Simulation summary

(100)-oriented CaN₂ surface (I4/mmm), 7.1 Å thick layer
functional: LDA
electron work function: 2.81 eV

ordered Zr₀.₅Ti₀.₅N (P4/mmm), neutral V_Ti defect, periodic cell with 32 atoms
functional: LDA
mean outward displacement of first-shell atoms from the defect site: 0.122 angstrom
maximum host-atom displacement: 0.128 angstrom

RuIrSe₄ (P2₁/c)
functional: LDA
remark: doubtful: it includes the strain energy of another functional's geometry
energy relative to the composition-weighted average of RuSe₂ and IrSe₂ in their Pa3̄ forms: -4.604 meV atom⁻¹

(110)-oriented chalcopyrite GaAgS₂ surface (I4̄2d), 8.0 Å thick layer
functional: HSE06@PBE
theoretical bandgap: 2.79 eV
observed: bulk GaAgS2 (I-42d): band gap = 2.7 eV

PtBe₁₂ (I4/mmm), neutral Cᵢ defect, periodic cell with 52 atoms
functional: r2SCAN
DOS near EF (about ±0.4 eV): 0.156 states/eV per atom

(010)-oriented beta-WP₂ surface, 11.1 Å thick layer
functional: revPBE
theoretical bandgap: 0.00 eV
observed: bulk WP2 (Cmc21): band gap = 0 eV (a metal, no gap)

(100)-oriented HfCdAs₂O₈ surface (I4̄m2), 6.9 Å thick layer
functional: PBEsol
ionization energy: 7.61 eV

(100)-oriented TiNbO₄ surface (Cmmm), 13.4 Å thick layer
functional: PBE
⟨dNN⟩: 1.920 angstrom
z_max − z_min of the slab's atomic positions: 12.92 angstrom
min. internuclear distance: 1.822 angstrom

(101̄0)-oriented AlInS₃ surface (R3̄), 5.5 Å thick layer
functional: HSE06@PBE
theoretical bandgap: 2.77 eV

ordered Zn₂Ge₀.₅Si₀.₅O₄ (I4̄), neutral Oᵢ defect, periodic cell with 42 atoms
functional: PBE
maximum host-atom displacement: 0.750 angstrom

Si4C3Ge (P-43m), P substituting for Si, 1 in 32
functional: r2SCAN
cell length a: 4.657 angstrom
mean distance between the dopant and its 4 nearest neighbours: 1.969 angstrom
relative change in mean atomic volume: -0.263 %

PdPtSbBi (P3m1), (11-20) surface, 6.3 Å film
functional: PBEsol
E_surf: 0.89 J/m²

Cu₂AuAsS₄ (P4̄2m), Zn_Au defect, 1 in every 4 substituted
functional: MACE-MPA-0 (machine-learned potential)
energy of substitution: -1.66 eV

(110)-oriented CsCl-type RuSi surface (Pm3̄m), 10.3 Å thick layer
functional: PBEsol
electron work function: 5.02 eV

ordered Ga₀.₅Al₀.₅As₀.₅Sb₀.₅ (R3m), neutral Al_Ga defect, supercell size: 28 atoms, reference: pure elements
functional: PET-MAD-S 1.6+D3(BJ) (machine-learned potential)
E_form: -0.24 eV

(001)-oriented beta-tin Si surface, 5.3 Å thick layer
functional: BLYP
electron work function: 3.64 eV
observed: Si (Fd-3m): work function = 4.8 eV (single crystal, (001) face, clean 2x1 reconstructed surface, doping below 1e18 cm-3, photoemission yield spectroscopy)

HgPSe₃ (C2/c), 2D form, layer count 2
functional: HSE06@PBE
theoretical bandgap: 2.04 eV

YCo2Ni2B (C222)
functional: TPSS
remark: doubtful
total magnetic moment per atom: 0.22 μ_B/atom

Cu₇Ir (P4/mmm), neutral V_Cu defect (site 1 of 4), periodic cell with 32 atoms
functional: PBEsol
mean outward displacement of first-shell atoms from the defect site: -0.027 angstrom
maximum host-atom displacement: 0.062 angstrom

(0001)-oriented IrCo₃ surface (P6₃/mmc), 4.1 Å thick layer
functional: PBE
E_surf: 2.06 J/m²

CrSiTe₃ (R3̄)
functional: WC
total magnetic moment per atom: 0.60 μ_B/atom
observed: saturation moment per atom = 0.572 μB (single crystal, 2 K, SQUID magnetometry)

Ga4AlAs5 (Imm2), (100) surface, 4.0 Å film
functional: r2SCAN
electron affinity: 3.57 eV

(010)-oriented SnGeSiN₄ surface (P2₁/m), 6.2 Å thick layer
functional: LDA
ionization energy: 6.16 eV

Ga5AsSb4 (Cm), (010) surface, 4.3 Å film
functional: r2SCAN+rVV10
ionization energy: 5.08 eV